First-principles data

| compound | symmetry | system | expt. | theory | result |
|---|---|---|---|---|---|
| Al(NO3)3·6H2O | C2/c | - | - | HSE06 | theoretical E_gap 5.79 eV |
| Ag1 F6 S16 Sb1 | C2/c | - | volume 21.92 Å³/atom (diffraction) | r2SCAN+rVV10 | mean atomic volume 21.2 Å3/atom |
| S2 Sc2 Se1 | Immm | - | - | QSGW with the vertex | vertex-corrected QSGW band gap 2.55 eV; smallest direct gap in vertex-corrected quasiparticle self-consistent GW 2.97 eV |
| Al1 Se1 | P63/mmc | carriers: electrons, per-atom: 0.1 | - | PBEsol | superconducting transition temperature at a doping of 0.1 electrons per atom 5.5 K; superconducting T_c from an anisotropic calculation with 0.1 excess electrons/atom 5.6 K; electron-phonon coupling strength with 0.1 extra electrons per atom 0.75; logarithmic average phonon frequency ω_log at a doping of 0.1 electrons per atom 12.7 meV |